[PET-OMAD-S (machine-learned potential)] tetragonal Cs4OI2 [I4/mmm, tetragonal]: min. optical phonon freq. at Γ (imag. as negative) = 26.28 1/cm
[DFT-HSE06] Sc2PBi [P63/mmc], at 1.5 GPa: min. optical phonon freq. at Γ (imag. as negative) = 61.67 1/cm
[rev-vdW-DF2] ZrRu2Sn [Fm-3m], -0.5% biaxial strain in the (001) plane: min. optical phonon freq. at Γ (imag. as negative) = 182.4 1/cm
[DFT-PBEsol] tetragonal iron nickel mercury nitride FeNi2HgN [P4/mmm, tetragonal]: min. optical phonon freq. at Γ (imag. as negative) = 129.8 1/cm
[HISS] orthorhombic V4AlMo3 intermetallic [Fmmm, orthorhombic]: min. optical phonon freq. at Γ (imag. as negative) = 152.4 1/cm
[PET-MAD-S 1.6 (machine-learned potential)] PtS [P42/m], -1.5% uniaxial strain along [110]: min. optical phonon freq. at Γ (imag. as negative) = 84.45 1/cm
[DFT-PBEsol] rhombohedral rubidium gold hydride Rb2AuH [R-3m, rhombohedral]: min. optical phonon freq. at Γ (imag. as negative) = 54.65 1/cm, ⟨ε_∞⟩ = 3.926, isotropically averaged refractive index n(λ → ∞) = 1.981, extraordinary minus ordinary refractive index = -0.088
[HSEsol] cubic ZrPdNiSn intermetallic [F-43m, cubic]: min. optical phonon freq. at Γ (imag. as negative) = 88.67 1/cm
[DFT-HSE06] trigonal Ni2Ga2Pb intermetallic [P-3m1, trigonal]: min. optical phonon freq. at Γ (imag. as negative) = 80.57 1/cm
[rVV10] monoclinic VPtSSe3 [Pm, monoclinic]: min. optical phonon freq. at Γ (imag. as negative) = 88.00 1/cm
[AM05] Mg7In [Fm-3m]: min. optical phonon freq. at Γ (imag. as negative) = 97.12 1/cm
[DFT-r2SCAN] monoclinic magnesium tantalate (MgTa2O6) [C2/m, monoclinic]: min. optical phonon freq. at Γ (imag. as negative) = -104.5 1/cm, isotropically averaged refractive index n(λ → ∞) = 1.964 [observed: MgTa2O6 (P42/mnm): refractive index 2.07 (in the basal plane, direct focusing in a polarizing microscope)]
[DFT-PBEsol] Y2Se3 [C2/m], +1.5% biaxial strain in the (001) plane: min. optical phonon freq. at Γ (imag. as negative) = 73.58 1/cm
[HISS] cubic SbRh3 [Pm-3m, cubic], (001) in-plane biaxial strain of -2.4%: min. optical phonon freq. at Γ (imag. as negative) = 127.9 1/cm
[DFT-r2SCAN] orthorhombic VNi intermetallic [Cmmm, orthorhombic]: min. optical phonon freq. at Γ (imag. as negative) = -88.57 1/cm
[DFT-r2SCAN] monoclinic In6GaAs3Sb4 [Cm, monoclinic], under 4 GPa: min. optical phonon freq. at Γ (imag. as negative) = 29.42 1/cm
[PBEsol+SOC] D022 tantalum trialuminide: min. optical phonon freq. at Γ (imag. as negative) = 162.8 1/cm
[DFT-PBEsol] trigonal zirconium hafnium niobium nitride ZrHfNbN3 [P3m1, trigonal], (0001) in-plane biaxial strain of -2.25%: min. optical phonon freq. at Γ (imag. as negative) = 126.0 1/cm
[DFT-PBEsol] tetragonal Fr5CuO2Te [P4/mmm, tetragonal], (110) in-plane biaxial strain of -1%: min. optical phonon freq. at Γ (imag. as negative) = 23.94 1/cm
[DFT-HSE06] rhombohedral BaAg2Ga intermetallic [R-3m, rhombohedral]: min. optical phonon freq. at Γ (imag. as negative) = 34.61 1/cm
[r²SCAN+rVV10] trigonal Ge2P2Te5 [P-3m1, trigonal]: min. optical phonon freq. at Γ (imag. as negative) = -113.8 1/cm
[DFT-PBEsol] monoclinic K4AuBr2Cl [P2/m, monoclinic], constrained to the Rb4AuBr2Cl lattice: min. optical phonon freq. at Γ (imag. as negative) = 34.11 1/cm, ⟨ε_∞⟩ = 2.692, isotropically averaged refractive index n(λ → ∞) = 1.641
[r²SCAN+rVV10] HfPt2S4Se2 [P-3m1]: min. optical phonon freq. at Γ (imag. as negative) = 21.64 1/cm
[r²SCAN+D3(BJ)] thortveitite-type indium germanate, (001) in-plane biaxial strain of +1.5%: min. optical phonon freq. at Γ (imag. as negative) = 33.18 1/cm, ⟨ε_∞⟩ = 3.599, isotropically averaged refractive index n(λ → ∞) = 1.897
[DFT-HSE06] cubic HfW intermetallic [Fd-3m, cubic]: min. optical phonon freq. at Γ (imag. as negative) = 104.5 1/cm
[DFT-PBEsol] Sr2MnPbTe4 [P2/m], on the lattice of Sr2CaPbTe4: min. optical phonon freq. at Γ (imag. as negative) = 19.22 1/cm
[DFT-PBEsol] hexagonal dimolybdenum nitride (Mo2N) [P63/mmc, hexagonal]: min. optical phonon freq. at Γ (imag. as negative) = 49.02 1/cm
[DFT-PBEsol] tetragonal ZrIr2Zn intermetallic [P4/mmm, tetragonal]: min. optical phonon freq. at Γ (imag. as negative) = 122.1 1/cm, phonon-limited basal-plane resistivity at room temperature = 10.43 uOhm cm, ρ_ph(300 K) along c = 6.966 uOhm cm, electron-phonon coupling strength λ = 0.125, electronic MFP λ_e (T = 300 K) = 26.01 nm
[PET-OMat-S (machine-learned potential)] Ga2AlAsSb2 [P3m1], +2.25% uniaxial strain along [0001], other dimensions held: min. optical phonon freq. at Γ (imag. as negative) = 45.10 1/cm
[DFT-r2SCAN] orthorhombic Mn3Mo intermetallic [Immm, orthorhombic] (remark: doubtful): min. optical phonon freq. at Γ (imag. as negative) = 134.7 1/cm
[DFT-r2SCAN] IrPdGe4 [P4/mmm], on the lattice of IrNiGe4: min. optical phonon freq. at Γ (imag. as negative) = 90.94 1/cm
[DFT-PBEsol] rhombohedral BaPbSSe [R3m, rhombohedral]: min. optical phonon freq. at Γ (imag. as negative) = 47.23 1/cm, ⟨ε_∞⟩ = 8.228, κ_l,avg (300 K) = 1.130 W/m·K, phonon thermal conductivity perpendicular to the c-axis at room temperature = 1.146 W/m·K, phonon thermal conductivity along the c-axis at room temperature = 1.097 W/m·K, mean κ_lat of the monoisotopic crystal at room temperature = 1.132 W/m·K